{"compound": "L11 NiCu", "space_group": "R-3m", "method": "optB88-vdW", "DOS within ~0.2 eV of E_F [states/eV per atom]": 0.883, "mean Fermi speed [10⁵ m/s]": 3.415}
{"compound": "IrCoSi4", "space_group": "R-3m", "system": "(11-20) surface, 5.8 Å film", "method": "PBE", "DOS within ~0.2 eV of E_F [states/eV per atom]": 0.526}
{"compound": "PbGeCTe", "space_group": "P3m1", "system": "ultrathin sheet, 2 layers thick", "method": "rev-vdW-DF2", "DOS within ~0.2 eV of E_F [states/eV per atom]": 0.250}
{"compound": "Pt₂Si₃", "space_group": "P6₃/mmc", "method": "revPBE+SOC", "DOS within ~0.2 eV of E_F [states/eV per atom]": 0.312}
{"compound": "MoTe2", "space_group": "P21/m", "system": "sheet, 1 layer", "method": "LDA", "DOS within ~0.2 eV of E_F [states/eV per atom]": 0.271}
{"compound": "In", "space_group": "I-43d", "system": "(001) surface, 7.3 Å film", "method": "LDA", "remark": "doubtful", "DOS within ~0.2 eV of E_F [states/eV per atom]": 0.484}
{"compound": "Co₄HfZrSi₄", "space_group": "C2/m", "method": "r2SCAN+rVV10", "DOS within ~0.2 eV of E_F [states/eV per atom]": 0.434}
{"compound": "(100) SrLaCuO₄ surface", "space_group": "I4mm", "system": "t_film = 7.6 Å", "method": "LDA", "DOS within ~0.2 eV of E_F [states/eV per atom]": 0.258}
{"compound": "Hf₂SSe₂Te", "space_group": "Pm", "system": "ultrathin sheet, 2 layers thick", "method": "PBE+D3(BJ)", "remark": "doubtful", "DOS within ~0.2 eV of E_F [states/eV per atom]": 0.099}
{"compound": "(010) TaTiO₄ surface", "space_group": "Cmmm", "system": "t_film = 13.6 Å", "method": "PBE", "DOS within ~0.2 eV of E_F [states/eV per atom]": 0.415, "spin polarisation near the Fermi level [%]": 69.86, "maximum local spin moment [μB]": 0.561}
{"compound": "B2 ScAg", "space_group": "Pm-3m", "method": "rev-vdW-DF2", "DOS within ~0.2 eV of E_F [states/eV per atom]": 0.867, "mean Fermi speed [10⁵ m/s]": 4.211}
{"compound": "PdTaNbSe₆", "space_group": "Cm", "system": "ultrathin sheet, 2 layers thick", "method": "PBE+D3(BJ)", "DOS within ~0.2 eV of E_F [states/eV per atom]": 0.187}
{"compound": "(100) YScPb surface", "space_group": "I4/mmm", "system": "t_film = 4.5 Å", "method": "PBE", "DOS within ~0.2 eV of E_F [states/eV per atom]": 1.722}
{"compound": "TaSnSe₄", "space_group": "P2/m", "system": "ultrathin sheet, 1L", "method": "LDA", "DOS within ~0.2 eV of E_F [states/eV per atom]": 0.445}
{"compound": "ThAgPO", "system": "(100) film, about 8 Å thick (on the ordered crystal's own axes)", "method": "PBEsol", "DOS within ~0.2 eV of E_F [states/eV per atom]": 0.132}
{"compound": "(010) TiNbSi₂ surface", "space_group": "Cmmm", "system": "t_film = 9.0 Å", "method": "WC", "DOS within ~0.2 eV of E_F [states/eV per atom]": 0.676}
{"compound": "elemental tin", "space_group": "Fm3̄m", "method": "r2SCAN", "DOS within ~0.2 eV of E_F [states/eV per atom]": 0.506, "mean Fermi speed [10⁵ m/s]": 15.58}
{"compound": "(100) FeCoNi surface", "space_group": "Imm2", "system": "t_film = 4.9 Å", "method": "RPBE", "DOS within ~0.2 eV of E_F [states/eV per atom]": 1.204, "spin polarisation near the Fermi level [%]": -76.88, "maximum local spin moment [μB]": 3.037}
{"compound": "trinickel disulphide", "system": "film with its surfaces parallel to the (101̄1) planes, around 8 angstroms thick, outermost nickel swapped out for vanadium", "method": "PBE", "DOS within ~0.2 eV of E_F [states/eV per atom]": 0.821, "spin polarisation near the Fermi level [%]": 44.95, "maximum local spin moment [μB]": 1.819}
{"compound": "B20 manganese silicide", "method": "r2SCAN", "DOS within ~0.2 eV of E_F [states/eV per atom]": 0.440, "spin polarisation near the Fermi level [%]": 6.93, "maximum local spin moment [μB]": 2.046, "experimental value": "ordered moment 0.4 μB (for Mn, roughly, in the limit of 0 K)"}
{"compound": "TiPt₃", "system": "film with its surfaces parallel to the (111) planes, ~9 Å thick", "method": "r2SCAN", "DOS within ~0.2 eV of E_F [states/eV per atom]": 0.463}
{"compound": "(112̄0) HgCd surface", "space_group": "R3̄m", "system": "t_film = 10.6 Å", "method": "PBE", "DOS within ~0.2 eV of E_F [states/eV per atom]": 0.371}
{"compound": "rock salt tin antimonide", "method": "PBEsol", "remark": "doubtful", "DOS within ~0.2 eV of E_F [states/eV per atom]": 0.458}
{"compound": "(100) PbSrNb₂O₆ surface", "space_group": "I4̄2m", "system": "t_film = 8.6 Å", "method": "PBE", "DOS within ~0.2 eV of E_F [states/eV per atom]": 0.302}